DFT results

DFT-PBEsol gives SiO2 (Cc) a volume per atom of 16 A^3/atom. Experiment gives it a volume of 14.74 Å³/atom (diffraction).
DFT-r2SCAN gives Bi4SeS5 (P21/m) a volume per atom of 27 A^3/atom.
DFT (LDA) gives the (001) surface plane of AgCuF4 (P21/c) (5.7 Å thin film) (remark: doubtful: it includes the strain energy of another functional's geometry) a surface formation energy of 0.3 J m⁻².
DFT-PBEsol gives Al2InF9 (P-3m1) an elastic Debye temperature θ_D of 555.6 K.
DFT (LDA) gives the (111) surface plane of L12 ScIn3 (5.1 Å thin film) (remark: doubtful) a density of states within about 0.2 eV of the Fermi energy of 1.011 states/eV per atom.
DFT (LDA) predicts that the point defect H_i× in SnSi2Ge3 (P3m1) (48-atom cell, chemical potentials of the pure elements) has a formation energy of 0.9 eV.
PBE+D3(BJ) predicts that InGaAl2As2Sb2 (Fmm2) (remark: doubtful: the gap is so narrow that the bands may be inverted) has a hole effective mass m_h* harmonically averaged over directions of 0.084 m_e.
DFT-PBE predicts that the (001) surface plane of GeSb (Fm-3m) (14.3 Å thin film) has a density of states within about 0.2 eV of the Fermi energy of 0.455 states/eV per atom.